First-principles data

- Hf₂GaSb₃ [P4̄m2, no. 115], at 4.5 gigapascals: TPSS mean atomic volume 21.1 Å³ per atom
- Al₂O₃ [P6₃/mmc, no. 194], at 12 gigapascals: DFT-PBEsol (remark: without LO-TO splitting) highest phonon wavenumber at q = 0 (without LO–TO splitting) 903 cm^-1; vs experimental value: Al2O3 (corundum, R-3c) at ambient pressure: highest zone-centre phonon 751 cm⁻¹ (ceramic, Raman backscattering)
- Ba₃La [Pmm2, no. 25], lattice parameters set to Ba₃Sr values: DFT-PBEsol mean nearest-neighbor separation 4.225 Å, average nearest-neighbor distance at the 12-coordinate La site 4.293 Å
- Sc₂Te₂O₆ClF [Pm, no. 6]: DFT-r2SCAN static k value 9.5
- HfHgTe2 [P3m1]: DFT-PBEsol minimum optical phonon frequency ω_min at the Γ point (imaginary modes negative) 18.43 cm^-1
- K₂CdThS₄ [P2/m, no. 10]: DFT-r2SCAN directionally averaged hole effective mass (harmonic mean) 0.847 m₀, largest normal-mode wavenumber at the simulation cell's Brillouin-zone center 297.4 cm^-1
- InGaAlN₃ [P6₃mc, no. 186]: DFT-PBEsol me* 0.14 m₀
- In₃Ga₂N₄As [R3m, no. 160]: DFT-PBEsol (remark: without LO-TO splitting) highest phonon wavenumber at q = 0 (without LO–TO splitting) 639 cm^-1
- VRu₃O₈ [Immm, no. 71]: vdW-DF (remark: doubtful: it includes the strain energy of another functional's geometry) formation energy -1.53 eV per atom
- 2H-SiC [P63mc], +0.8% biaxial strain in the (11-20) plane: WC mean atomic volume 10.7 Å³ per atom; vs experimental value: unstrained SiC (P63mc): volume 10.34 Å³/atom (diffraction)
- ScTi₂Si₂ [P4/mbm, no. 127]: DFT-HSE06 average DOS within approximately ±0.2 eV of the Fermi level 0.757 states/eV per atom
- AlRh₂Ni [P4/mmm, no. 123]: AM05+SOC average DOS within approximately ±0.4 eV of the Fermi level 1.022 states/eV per atom
- Ti2Pt2GeSi [R3m]: PET-OMAD-S (machine-learned potential) elastic stiffness c44 56.90 GPa, Poisson's ratio νH in the Hill approximation 0.327, longitudinal wave speed cL in a polycrystal 5.093 km s⁻¹, polycrystalline transverse sound velocity 2.580 km s⁻¹, Debye characteristic temperature from elastic data 335.3 K
- Ag2CuSi [P4/mmm]: MACE-MPA-0 (machine-learned potential) minimum optical phonon frequency ω_min at the Γ point (imaginary modes negative) 78.81 cm^-1
- Ti₃Mo₂ [R3̄m, no. 166]: DFT-PBEsol average DOS within approximately ±0.2 eV of the Fermi level 1.275 states/eV per atom
- Mg5Ni [P4/mmm]: DFT-PBEsol mean atomic volume 19.3 Å³ per atom